We ran MACE-MPA-0 (machine-learned potential) on HfRhPtZn (I-4m2) (remark: without LO-TO splitting) and found that its highest zone-center phonon is 183 cm⁻¹.

We ran HSE06 hybrid DFT on CaCd₂ZnTe₄ (R3m) and found that its calculated band gap is 1.79 eV.

When Hg₇Se₂Te₅ (R3m) is calculated with DFT (PBEsol) (remark: without LO-TO splitting), the highest zone-center phonon is 161 cm⁻¹.

When IrTeI (P3m1) is calculated with rev-vdW-DF2, the elastic constant C33 is 21.50 GPa, the elastic constant C44 is 14.28 GPa and the Poisson's ratio (Hill average) is 0.255.

We ran MACE-MPA-0+D3(BJ) (machine-learned potential) on InS (C2/m) (remark: without LO-TO splitting) and found that its highest zone-center phonon is 311 cm⁻¹. As measured, InS (Pnnm) has a highest zone-centre phonon of 317.6 cm⁻¹ (single crystal, 300 K, Raman scattering).

When VCrPt₄ (Pmmm) (uniaxial strain ε = +1.5% along [010]) is calculated with r2SCAN meta-GGA (remark: doubtful), the lowest optical phonon at the zone centre (negative if imaginary) is 61.18 cm⁻¹.

We ran optB88-vdW on YScCuAg (F-43m) and found that its formation energy is -0.30 eV per atom.

We ran OFR2 on WNi₂Al₃ (P4/mmm) and found that its density of states within about 0.2 eV of the Fermi level is 0.354 states/eV per atom.

We ran vdW-DF-C09 on AgNiSb₂ (P3̄m1) and found that its volume is 20.5 Å³ per atom.

When Cs₂Mg₂Au₂SeS₃ (Cm) is calculated with r2SCAN meta-GGA, the formation energy is -1.22 eV per atom.

We ran DFT (PBEsol) on Ta3GeC (Cmcm) (remark: without LO-TO splitting) and found that its highest zone-center phonon is 737 cm⁻¹.

We ran rVV10+SOC on Cd3Sc3P3SeS2 (Cm) and found that its formation energy is -0.88 eV per atom.

We ran r2SCAN meta-GGA on Cd₂MgZn₃S₆ (P1) and found that its hole mass (harmonic mean over directions) is 0.440 m_e, its highest zone-centre vibration of the computed cell is 366.0 cm⁻¹ and its energy of mixing from CdZn2S3 and CdMg2S3 in the Cc structure is 4.695 meV/atom.

When Pb₄CdTe₅ (I4/m) is calculated with BLYP (remark: doubtful: the gap is so narrow that the bands may be inverted), the hole mass (harmonic mean over directions) is 0.270 m_e.

We ran HSE06 hybrid DFT on Ge₂Si₃C₂ (R3m) and found that its volume is 14.9 Å³ per atom.

When AlPbO₃ (P3̄1m) (under uniaxial strain of +1% in the [112̄0] direction, other dimensions fixed) is calculated with AM05, the calculated smallest direct gap is 0.277 eV.

When Al7P2As3N2 (R3m) is calculated with r2SCAN meta-GGA, the formation energy is -0.60 eV per atom.

We ran r2SCAN meta-GGA on MgO₂ (Pa3̄) (remark: without LO-TO splitting) and found that its highest zone-center phonon is 909 cm⁻¹.

When Mn₄Fe₃Ni (Fmm2) is calculated with MACE-MPA-0 (machine-learned potential), the formation energy is 0.02 eV per atom.

When ZrRh2 (Fd-3m) is calculated with DFT (PBEsol), the volume is 16.1 Å³ per atom.

We ran DFT (PBEsol) on SrAg₂PbCl₆ (R3̄) (uniaxial strain ε = -1.5% along [11̄00]) and found that its volume is 28.1 Å³ per atom.

We ran HSE12s on Li₂AgBiBr₆ (R3) ((0001)-plane biaxial strain: +3%, cell clamped out of plane) and found that its calculated band gap is 3.66 eV.

We ran DFT (PBEsol) on Y₂O₂ClBr (P4mm) (at the lattice parameters of La₂O₂ClBr) (remark: without LO-TO splitting) and found that its highest zone-center phonon is 448 cm⁻¹.

When InAl₄As₂Sb₃ (Cm) (uniaxial strain ε = -2% along [010]) is calculated with CAM-B3LYP, the calculated smallest direct gap is 4.319 eV.